DFT results

* Ag4Bi2O5 (Pnna): r²SCAN D_calc 8.48 g/cm^3, signed distance to the hull of all other phases (positive above) 6 meV atom⁻¹, cohesive energy Ec 3.42 eV per atom
* Ge17P6Te3 (R-3c): r2SCAN+rVV10 net spin moment 0.0 μB per atom
* Li2CaTiO4 (I-42m): r2SCAN+U bulk modulus B0 85 GPa
* TaW3Mo16N10 (Imm2): r²SCAN D_calc 11.06 g/cm^3, signed distance to the hull of all other phases (positive above) 89 meV atom⁻¹, cohesive energy Ec 5.99 eV per atom, density of states at the Fermi level 0.57 per eV per atom
* Ni2FeSbO6 (R3): HSE mean atomic volume 10 Å^3/atom
* Ac2AsS (R-3m): r²SCAN net spin moment 0.0 μB per atom
* La2Sn3Bi5(010) slab (Cmmm): r²SCAN E_surf 0.1 J/m²
* zincochromite (zinc chromite): r²SCAN mean atomic volume 10 Å^3/atom [lab value: volume 10.32 Å³/atom (298 K, diffraction)]
* Na3BN2 (P2_1/c): DD-RSH-CAM calculated VBM–CBM gap 4.4 eV
* AgMg2AlS4 (I-42m): HSE calculated min. direct gap 3.79 eV
* chalcopyrite zinc germanium phosphide (I-42d): G0W0 with the Wannier-Mott model (from r2SCAN) (remark: with the binding by the Wannier-Mott model) lowest direct exciton energy (G0W0+BSE) 2.08 eV
* Nd4Si2O7S3 (I4_1/amd): r²SCAN Wulff shape elongation 1, particle flatness (Wulff model) 1.47, percentage of total facet area from the dominant form in the equilibrium morphology 77 %, Wulff-shape surface energy Σγ_hkl A_hkl/ΣA_hkl 0.98 J/m², formation energy of a 5 nm nanoparticle -3.025 eV per atom, particle sphericity from the Wulff construction 0.88
* Cs2La2Ti3O10(100) slab (C2/c): r2SCAN+U+rVV10 E_surf 0.2 J/m²
* rhodium phosphate(101) slab (Pnma): r²SCAN IP 7.1 eV
* B7O2N5F2 (P2_1): r2SCAN+rVV10 D_calc 2.24 g/cm^3, cohesive energy Ec 6.63 eV per atom
* K2AlICl4 (Pbcm): r2SCAN+rVV10 mean atomic volume 32 Å^3/atom
* NaLa(CN2)2(101) slab (I422): r²SCAN IP 5.1 eV
* Ti2TaC2N (P6_3/mmc): r²SCAN lowest plasma frequency ωp along any direction 1.84 eV, ħω_p (largest principal component) 2.58 eV, unscreened plasma frequency along a 2.58 eV, plasma energy along the b direction 2.58 eV, plasma frequency ωp along c 1.84 eV, root mean square Fermi velocity 3.95 10⁵ m/s
* Ta3Ru5B2 (P4/mbm): r²SCAN mean atomic volume 13 Å^3/atom
* Nb10ZnAl4 (P42/mnm), (110) surface: r²SCAN E_surf 2.3 J/m²
* PrCdPSe (P3m1): r2SCAN+rVV10 (remark: 4f levels left out) calculated min. direct gap 1.99 eV
* Sr5V3O13 (P63/m): r2SCANh calculated min. direct gap 3.18 eV, D_calc 4.09 g/cm^3, signed distance to the hull of all other phases (positive above) 14 meV atom⁻¹
* Zr2GeAsS4 (P-3m1): HSE calculated VBM–CBM gap 0.7 eV
* KNa11BiNb3O16 (C2): r²SCAN mean atomic volume 13 Å^3/atom